MnGeO3 ilmenite: calculated and measured properties

Transverse speed of sound
- calculated, r2SCAN+U: 3.54 km/s
- expt.: 3.61 km/s (ilmenite structure, polycrystal)

Lattice constant c
- calculated, PBE+U: 14.56 Å
- calculated, DFT (PBE): 14.52 Å
- calculated, r2SCAN meta-GGA: 14.37 Å
- calculated, DFT (PBEsol): 14.31 Å
- expt.: 14.32 Å (ilmenite, high-pressure phase)

Lattice constant a
- calculated, PBE+U: 5.094 Å
- calculated, DFT (PBE): 5.07 Å
- calculated, DFT (PBEsol): 5.01 Å
- calculated, r2SCAN meta-GGA: 5.017 Å
- expt.: 5.013 Å (ilmenite, high-pressure phase)
- expt.: 5.015 Å (X-ray diffraction)
- expt.: 5.015 Å (ilmenite, high-pressure phase)

Longitudinal speed of sound
- calculated, r2SCAN+U: 7.05 km/s
- expt.: 6.96 km/s (ilmenite structure, polycrystal)